Computed values

* monoclinic ordered Ge0.5Si2.5N4 (Pm, no. 6), -0.8% biaxial strain in the (010) plane: GFN1-xTB (tight binding) volume 11.4 Å³ per atom
* trigonal ordered Ge0.125Si0.875C (P3m1, no. 156), -1% uniaxial strain along [0001]: r2SCAN volume 10.4 Å³ per atom
* rock-salt CNb: PBEsol volume 11.0 Å³ per atom [measured: volume 11.16 Å³/atom (diffraction)]
* trigonal yttrium gadolinium oxide (YGdO3) (P3m1, no. 156): PBEsol volume 13.6 Å³ per atom
* monoclinic CN2Nb3 (C2/m, no. 12), +2.4% uniaxial strain along [001]: PET-MAD-S 1.6 (machine-learned potential) volume 11.1 Å³ per atom
* tetragonal lanthanum yttrium aluminum oxide (LaYAl2O6) (I-42m, no. 121), -1.2% uniaxial strain along [100]: PET-MAD-S 1.6 (machine-learned potential) volume 10.4 Å³ per atom
* rock-salt BiSe: GFN1-xTB (tight binding) volume 26.2 Å³ per atom [measured: volume 26.87 Å³/atom (diffraction)]
* tetragonal C2Sr (I4/mmm, no. 139), +1% uniaxial strain along [001]: PBEsol volume 18.6 Å³ per atom [measured: unstrained C2Sr (I4/mmm): volume 19.09 Å³/atom (diffraction)]